Calculations on V3NbS4Se4 (P3m1, #156) (constrained to the NbMo3S4Se4 lattice) with DFT (LDA) yield a magnetization M of 0.15 μB/atom.
With PBE+U, we obtain for Hf2PbCaO6 (Pmm2, #25) an effective mass of electrons of 1.00 mₑ.
With GLLB-SC, we obtain for TiHf3O8 (P-4m2, #115) (pressurized to 12 GPa) a theoretical bandgap of 4.28 eV.
Calculations on wurtzite gallium monoarsenide (P6_3mc, #186) (-1.5% isotropic strain within the (0001) plane) with hybrid DFT (HSE06) yield a theoretical minimum direct band gap of 1.360 eV. In experiments on unstrained GaAs (zincblende, F-43m), the band gap is 1.42 eV (298 K).
Calculations on CoAl (cobalt monoaluminide) (R-3m, #166) (+2% isotropic strain within the (0001) plane) with LAK yield a magnetization M of 0.75 μB/atom.
Calculations on TaVO4 (I-4m2, #119) (spins antiparallel between neighbouring (001) planes) with DFT (r2SCAN) yield a largest single-site spin moment (m_max) of 1.861 Bohr magnetons.
Calculations on Al2NbTi (Pmmm, #47) (pressurized to 3 GPa) with DFT-PBEsol yield a mean density of states in a window of roughly ±0.2 eV centred on EF of 0.659 states/eV per atom.
With LAK, we obtain for SnTiSr2O6 (P4/mmm, #123) a theoretical minimum direct band gap of 3.499 eV.
Calculations on In2Ti4SiO (P-3m1, #164) with DFT (r2SCAN) yield a volume of 16.6 A^3/atom.
With EAM (force field), we obtain for Ni4Pd2PtFe (Pmm2, #25) a K0 of 169 GPa.
With PET-OMat-S (machine-learned potential), we obtain for B2 ZnAu (Pm-3m, #221) a volume of 16.2 A^3/atom. As measured, ZnAu (Pm-3m) has a volume of 16.23 Å³/atom (diffraction).
With vdW-DF-cx, we obtain for Sc4InN5 (R-3m) a hole eff. mass (directional harmonic avg.) of 0.387 mₑ.
Calculations on GaAlPSb (R3m) with MACE-MPA-0 (machine-learned potential) yield an enthalpy of formation of -0.25 eV per atom.
Calculations on Pb2VMn2O8 (P2_1/m, #11) with PBE+U yield a volume of 15.9 A^3/atom.
With hybrid DFT (HSE06), we obtain for BiRuLa2O6 (R3) (at 5 GPa) a largest single-site spin moment (m_max) of 0.817 Bohr magnetons.
With PBE+D3(BJ), we obtain for BiCuCl4 (C2/m, #12) an enthalpy of formation of -0.78 eV per atom.
Calculations on NiCoFeMn (Pmm2, #25) (-1.6% isotropic strain within the (001) plane) with DFT-PBEsol yield a maximum distance from Co to its first-shell neighbors of 2.503 angstrom and a strain component in the direction normal to (001) of 1.015 %.
With MACE-MPA-0 (machine-learned potential), we obtain for NaCl-type stannous telluride (remark: doubtful: it includes the strain energy of another functional's geometry) an energy per atom referenced to the Cmcm structure of -41.26 meV atom⁻¹.
Calculations on HgCdS2 (Cm, #8) with MACE-MPA-0+D3(BJ) (machine-learned potential) yield a K0 of 56 GPa.
With DFT-PBEsol, we obtain for Pt3IrGe4 (Pm, #6) a ⟨dNN⟩ (Ge site, 8-fold coordination) of 2.672 angstrom.
With AM05, we obtain for NiZrSi2 (Pmn2_1, #31) an enthalpy of formation of -0.77 eV per atom.
With DFT-PBE, we obtain for Zr2CrCN2 (P-3m1) a density of 6.718 g/cc, a mean nearest-neighbour distance of 2.222 angstrom, a cell parameter a of 3.219 angstrom, a length of lattice vector c of 7.559 angstrom and a ⟨dNN⟩ (Cr site, 6-fold coordination) of 2.152 angstrom.
Calculations on Pd2Co2Fe3 (R3m, #160) (uniaxial strain ε = -3.6% along [0001]) with SevenNet-0 (machine-learned potential) yield an E(ε) − E(0) of 14.70 meV atom⁻¹ and an axial stress under uniaxial loading (tensile positive) of -9.325 GPa.
With DFT-PBEsol, we obtain for Ga4P3As (Pm) a volume of 20.7 A^3/atom.
Calculations on GaIn5N5Sb (P3m1, #156) with DFT-PBEsol yield a volume of 17.1 A^3/atom.
Calculations on Fe3Ge (Pm-3m) (-0.5% uniaxial strain along [110]) with DFT-PBEsol yield a density of 8.583 g/cc, a mean nearest-neighbour distance of 2.531 angstrom, a d_min(Fe–first shell) of 2.531 angstrom, a maximum distance from Fe to its first-shell neighbors of 2.545 angstrom and a mean lateral strain ε_lat of 0.170 %.
Calculations on HgCdTe2 (R3m, #160) (uniaxial strain ε = +1.5% along [0001]) with DFT-PBEsol yield a volume of 34.4 A^3/atom.
With DFT-PBE, we obtain for Nb2TaC3 (R32, #155) (+3% axial strain along [0001] at fixed cross-section) a theoretical bandgap of 0.00 eV.
With LAK, we obtain for CoPdOS (R3m, #160) (-2% isotropic strain within the (11-20) plane) (remark: doubtful) a mean density of states in a window of roughly ±0.2 eV centred on EF of 0.163 states/eV per atom.
With DFT-PBEsol, we obtain for δ′-niobium(III) nitride (P6_3/mmc, #194) a mean density of states in a window of roughly ±0.2 eV centred on EF of 0.202 states/eV per atom, an avg. Fermi velocity vF of 4.742 10⁵ m/s, a Voigt–Reuss–Hill shear modulus of 209.9 GPa, an isotropic Young's modulus in the Voigt–Reuss–Hill (VRH) scheme of 523.1 GPa, a stiffness matrix element C11 of 617.4 GPa and a stiffness matrix element C12 of 230.6 GPa. Experiment gives NbN (hexagonal epsilon-NbN, P63/mmc) a shear modulus of 200.5 GPa (ceramic, 300 K, ultrasonic interferometry). Experiment gives NbN (hexagonal) a Young's modulus of 480 GPa.
With HSE06@PBE, we obtain for KNbO3 (potassium metaniobate) (Pm-3m, #221) (+1% isotropic strain within the (001) plane) a theoretical bandgap of 3.36 eV.
With rev-vdW-DF2, we obtain for GeBi4Te7 (P-3m1, #164) (+3% isotropic strain within the (0001) plane) a volume of 34.4 A^3/atom.